First-principles data

With r2SCANh, we obtain for monoclinic nickel oxyhydroxide (space group Cm) a largest atomic moment of 0.90 μB, a magnetisation of 0.36 T and a lead of parallel spins over the best other order of 0.0 meV per magnetic atom.

Calculations on hexagonal strontium vanadium oxide (Sr5V3O13) (space group P63/m) with r2SCAN+rVV10 yield a largest atomic moment of 0.89 μB, a magnetisation of 0.00 T and a lead of parallel spins over the best other order of -5 meV per magnetic atom.

Calculations on BaCr2As2 (space group I4/mmm) with DFT (r2SCAN) yield a largest atomic moment of 3.17 μB, a magnetisation of 0.00 T, a size of the spin polarisation at Fermi level of 0.00 % and a lead of parallel spins over the best other order of -134 meV per magnetic atom. Measurements on it find an ordered moment of 1.88 μB (ThCr2Si2 type tetragonal, for Cr, 2 K, powder neutron diffraction).

With r2SCAN+rVV10, we obtain for RbGdCdSe3 (space group Cmcm) a largest atomic moment of 6.98 μB, a magnetisation of 0.00 T and a lead of parallel spins over the best other order of -1 meV per magnetic atom.

Calculations on Mn15Ni16Ru (space group Fm-3m) with DFT (r2SCAN) yield a largest atomic moment of 3.75 μB, a magnetisation of 2.15 T, a size of the spin polarisation at Fermi level of 49 % and a lead of parallel spins over the best other order of 28 meV per magnetic atom.

Calculations on rhombohedral Ta-Cr compound Ta7Cr (space group R-3m) with DFT (r2SCAN) yield a largest atomic moment of 2.65 μB, a magnetisation of 0.00 T, a size of the spin polarisation at Fermi level of 0.00 % and a lead of parallel spins over the best other order of -155 meV per magnetic atom.

With hybrid DFT (HSE06), we obtain for GeV2O6 (space group P-1) (remark: the magnetic order is undecided) a largest atomic moment of 0.77 μB, a magnetisation of 0.25 T and a lead of parallel spins over the best other order of 0.0 meV per magnetic atom.

Calculations on monoclinic barium vanadium oxide (BaV3O8) (space group P21/m) with r2SCAN+U+rVV10 yield a largest atomic moment of 0.68 μB, a magnetisation of 0.00 T and a lead of parallel spins over the best other order of -2 meV per magnetic atom.

Calculations on MgVSi2O6 (space group C2/c) with DFT (r2SCAN) yield a largest atomic moment of 2.16 μB, a magnetisation of 0.00 T and a lead of parallel spins over the best other order of -164 meV per magnetic atom.

Calculations on CoTi4S8 (space group C2/m) with DFT (r2SCAN) (remark: the magnetic order is undecided) yield a largest atomic moment of 1.83 μB, a magnetisation of 0.07 T, a size of the spin polarisation at Fermi level of 30 % and a lead of parallel spins over the best other order of 7 meV per magnetic atom.

With r2SCAN+U, we obtain for Li4CrO4 (space group Cmcm) (remark: the magnetic order is undecided) a largest atomic moment of 1.54 μB, a magnetisation of 0.27 T and a lead of parallel spins over the best other order of 0.0 meV per magnetic atom.

Calculations on cubic cerium gallium nitride (Ce3GaN) (space group Pm-3m) with DFT (r2SCAN) (remark: the magnetic order is undecided) yield a largest atomic moment of 0.76 μB, a magnetisation of 0.27 T, a size of the spin polarisation at Fermi level of 59 % and a lead of parallel spins over the best other order of 3 meV per magnetic atom.

With r2SCAN0, we obtain for trigonal lutetium yttrium molybdenum oxide (Lu8Y7MoO24) (space group P-3m1) a largest atomic moment of 1.88 μB, a magnetisation of 0.00 T and a lead of parallel spins over the best other order of -1 meV per magnetic atom.

Calculations on double perovskite La2NiO6Ru with DFT (r2SCAN) yield a largest atomic moment of 1.57 μB and a lead of parallel spins over the best other order of -11 meV per magnetic atom.

Calculations on hexagonal manganese iron germanide (Mn2Fe3Ge) (space group P63/mmc) with DFT (r2SCAN) (remark: the magnetic order is undecided) yield a largest atomic moment of 3.71 μB, a magnetisation of 2.11 T, a size of the spin polarisation at Fermi level of 14 % and a lead of parallel spins over the best other order of 3 meV per magnetic atom.

With hybrid DFT (HSE06), we obtain for triclinic manganese palladium chromium oxide (Mn16PdCr7O32) (space group P1) (remark: the magnetic order is undecided) a largest atomic moment of 4.07 μB, a magnetisation of 0.42 T and a lead of parallel spins over the best other order of -32 meV per magnetic atom.